First-principles data

compound; symmetry; system; expt.; functional; remark; result
trigonal Ni48Ag13Ge18; P-3, #147; -; -; r²SCAN; the magnetic order is undecided; net magnetic moment μ 0.0 μB/atom
tetragonal Lu2Si3O3N4; P-42_1m, #113; (001) surface; -; r²SCAN; may be polar; E_surf 3.2 J/m²
sulvanite-type Cu3VTe4; P-43m; (100) surface; -; r²SCAN; -; valence band maximum below the vacuum level 4.4 eV
tetragonal Cd2OS; I-42d, #122; -; -; r²SCAN; -; net magnetic moment μ 0.0 μB/atom
monoclinic SrLaIrH6Te; P2/m, #10; (001) surface; -; r²SCAN; -; E_surf 0.4 J/m²
Bi2TiO5; Cmc21; -; -; HSE; -; "calculated minimum direct band gap 3.89 eV; calculated electronic band gap Eg with SOC included 3.61 eV"
monoclinic Cs5Nb12O32; Cm, #8; -; -; r²SCAN; -; calculated VBM–CBM gap 0.0 eV
orthorhombic nickel digermanide (NiGe2); Pnnm, #58; (011) surface, without spin polarization; -; r²SCAN; -; E_surf 0.9 J/m²
Be2GeSiAs4; P21; interstitial H; -; the study of a defect (r²SCAN+rVV10, against HSE06's band edges); -; energy of formation of the defect with the Fermi energy at the gap centre, in the growth limit that favours it 1.82 eV
RuTeS; Pbca; -; -; HSE; -; calculated minimum direct band gap 1.36 eV
AgScZrTiTe6; P1; -; -; r²SCAN; -; "density ρ 5.51 g/cm³; energy relative to the most stable decomposition products 54 meV per atom; atomisation energy per atom 3.97 eV per atom; total density of states (TDOS) at EF 0.05 per eV per atom"
trigonal Ta4Ag3Al4C2; P-3m1, #164; -; -; r²SCAN; -; bulk elastic modulus 153 GPa
monoclinic CsTa3Te3; P2_1/m, #11; -; -; r²SCAN+rVV10; -; calculated VBM–CBM gap 0.0 eV
cubic Cu4Al; P2_13, #198; element: Al; -; r²SCAN; -; "specific surface energy of the easiest face in its most favourable termination 1.66 J/m²; WF of the most easily formed facet in its most stable termination 4.56 eV; top-view Al coverage of the most stable facet 30 %"
trigonal neodymium oxysulfide (Nd2O2S); P-3m1, #164; -; -; G0W0@r²SCAN; 4f levels left out; "minimum over k of Ec(k) − Ev(k) in r2SCAN-based G0W0 5.01 eV; difference between the direct and fundamental band gaps (G0W0 from r2SCAN) 0.37 eV"
Hf3Nb4N8; P63/mmc; -; -; HSE; -; calculated VBM–CBM gap 0.2 eV
orthorhombic Ba2Ga2Se5; Pbca, #61; -; -; r²SCAN+rVV10; -; bulk elastic modulus 37 GPa
LuAP perovskite; -; -; -; r²SCAN; -; cell volume per atom 10 Å^3/atom
monoclinic Na2ZnTeO5; C2/c, #15; -; -; a learned potential, on a structure that the potential relaxed and DFT didn't; -; "volume of the MLFF-optimized structure without DFT optimization 12.02 Å^3/atom; MLIP formation energy (MLIP-relaxed structure, no DFT relaxation) -1.579 eV per atom; MLIP energy above competing phases (MLIP-relaxed structure, no DFT relaxation) 99 meV per atom"
Ca2PI; R-3m; -; volume 29.75 Å³/atom (diffraction); HSE; -; cell volume per atom 30 Å^3/atom
L21 Pd2MnAl; -; (110) surface; -; r²SCAN; -; work function 4.6 eV
MgHgIn4Se8; F-43m; -; -; r²SCAN+rVV10; -; cell volume per atom 26 Å^3/atom
tetragonal TiAl5; P4/nmm, #129; -; -; r²SCAN; -; formation energy -0.3 eV per atom
cubic Hg3Te2Br2; I2_13, #199; -; -; r²SCAN+rVV10; -; formation energy -0.4 eV per atom